At the r²SCAN level, Li2RaGeSe4 (No. 121) (remark: without LO-TO splitting) shows a highest-frequency Γ mode without LO–TO splitting of 291 cm-1. At the PET-MAD-S 1.6 (machine-learned potential) level, Au4Se4IBr3 (No. 1) shows a heat of formation of -0.22 eV per atom. At the SevenNet-l3i5 (machine-learned potential) level, Au2Ga2Te3Se (C2) (-2.4% biaxial strain in the (001) plane) shows a lowest zone-center optical phonon frequency (negative if imaginary) of 11.93 cm-1. At the rMS-RPBEl level, Ca2CrMoO8 (No. 119) shows a heat of formation of -2.29 eV per atom. According to Stillinger-Weber (force field), sphalerite ZnTe (+0.75% isotropic strain within the (111) plane) has a V/N of 28.6 A^3/atom. In the lab, unstrained ZnTe (F-43m) shows a volume of 28.08 Å³/atom (diffraction). At the PET-OMat-S (machine-learned potential) level, ZnTl2SnAs4 (No. 121) shows a polycrystalline shear modulus in the Voigt-Reuss-Hill approximation of 20.22 GPa, a Young's modulus E in the Hill approximation of 52.43 GPa, an elastic constant C11 of 56.91 GPa, an elastic constant C12 of 36.06 GPa, an elastic constant C13 of 34.55 GPa and an elastic constant C33 of 62.52 GPa. According to r²SCAN, Ba3Mg3SbAs2H3 (No. 146) has a V/N of 23.7 A^3/atom. At the OFR2 level, Y3ZrO (No. 221) shows a V/N of 22.1 A^3/atom. At the AM05 level, Mg2Co3Ga (No. 166) (+2% isotropic strain within the (0001) plane) shows a magnetization M of 0.62 μB/atom. According to r2SCAN+D3(BJ)-ATM, K3RbCdAs2 (No. 160) (remark: doubtful) has a mean electronic dielectric constant ε∞ of 4.770 and a zero-frequency electronic refractive index (directional average) of 2.184. According to DD-r2SCANH, Ca2PbI6 (No. 12) has a theoretical band-gap energy of 4.60 eV. According to MACE-MPA-0 (machine-learned potential), PdSn2 (No. 225) has a bulk modulus K of 72 GPa. According to r2SCAN+D3(BJ)-ATM, K2HgBr2Cl2 (No. 12) (remark: doubtful: it includes the strain energy of another functional's geometry) has a mixing energy relative to K2HgCl4 and K2HgBr4 in the C2/m structure of 2.770 meV/atom. At the GGA-PBEsol level, Ca3S2Se (P-3m1) shows a static dielectric constant κ of 11.8. According to EAM (force field), delta-Pd2Al3 (remark: without LO-TO splitting) has a highest-frequency Γ mode without LO–TO splitting of 292 cm-1. At the MACE-MPA-0 (machine-learned potential) level, Ta3MoRu4Au4 (No. 44) shows a bulk modulus K of 194 GPa. According to r²SCAN, Li6S2Se (No. 139) (-1.5% isotropic strain within the (001) plane) has a lowest zone-center optical phonon frequency (negative if imaginary) of 123.7 cm-1, a mean electronic dielectric constant ε∞ of 3.779, a zero-frequency electronic refractive index (directional average) of 1.944 and a birefringence (ne − no) of 0.006. At the rev-vdW-DF2 level, Ga3Sb2 (P-3m1) (remark: doubtful: it includes the strain energy of another functional's geometry) shows a heat of formation of 0.04 eV per atom. At the r²SCAN level, SnSi2Ge3 (No. 8) (-2% isotropic strain within the (001) plane) shows a lowest zone-center optical phonon frequency (negative if imaginary) of 68.27 cm-1. According to r²SCAN, ZnS (No. 186) (remark: without LO-TO splitting) has a highest-frequency Γ mode without LO–TO splitting of 342 cm-1. As measured, ZnS (F-43m) has a highest zone-centre phonon of 277 cm⁻¹ (Raman scattering at room temperature). According to TASK, BaSrZr2O6 (No. 187) has a theoretical band-gap energy of 4.47 eV. According to r²SCAN, B5N2P2As (I-4m2) has a theoretical lowest direct bandgap of 0.478 eV. At the r²SCAN level, Ti3Al (I4/mmm) shows a theoretical band-gap energy of 0.00 eV. In the lab, Ti3Al (P63/mmc) shows a band gap of 0 eV (metallic, no gap). At the GGA-PBEsol level, HfPbSi2O8 (No. 119) shows a theoretical lowest direct bandgap of 1.374 eV. At the GFN1-xTB (tight binding) level, Al3P2As (No. 44) shows a θD from the mean sound velocity of 423.6 K. According to GGA-PBEsol, rutile TiO2 (No. 136) ([110], [001] shear strain component = +3.6%) has a theoretical band-gap energy of 1.85 eV. When unstrained TiO2 (rutile, P42/mnm) is measured, the band gap is 3.0 eV. At the GGA-PBEsol level, B5N2SbPAs (No. 8) shows a V/N of 10.4 A^3/atom. According to r2SCAN+rVV10, Sr3PbSe4 (No. 123) has a V/N of 30.1 A^3/atom. According to PBEsol on HSE06 bands with spin–orbit coupling, Ca2PdH4 (I4/mmm) (remark: doubtful) has a directionally averaged electron mobility at 300 K of 212.3 cm² V⁻¹ s⁻¹, an electron mobility (⊥ c, 300 K) of 313.1 cm² V⁻¹ s⁻¹, a μn (∥ c, T = 300 K) of 10.96 cm² V⁻¹ s⁻¹, a μh (300 K, directional average) of 60.71 cm² V⁻¹ s⁻¹, a μh (⊥ c, 300 K) of 91.06 cm² V⁻¹ s⁻¹ and a mobility of holes in the c direction at 300 K of 0.027 cm² V⁻¹ s⁻¹. At the GGA-PBEsol level, Cd2Pb2SeS3 (No. 5) shows a lowest zone-center optical phonon frequency (negative if imaginary) of 42.17 cm-1, a mean electronic dielectric constant ε∞ of 14.79 and a zero-frequency electronic refractive index (directional average) of 3.845. At the r²SCAN level, YCu2Ga3 (P6/mmm) shows a heat of formation of -0.43 eV per atom. At the GGA-PBEsol level, BaLa2SnO6 (No. 146) shows an elastic constant C33 of 98.63 GPa, an elastic constant C44 of 34.01 GPa, a Poisson's ratio (Voigt–Reuss–Hill average) of 0.347, a vL (polycrystal) of 4.825 km s⁻¹, a shear sound speed (polycrystalline) of 2.336 km s⁻¹ and a θD from the mean sound velocity of 306.2 K.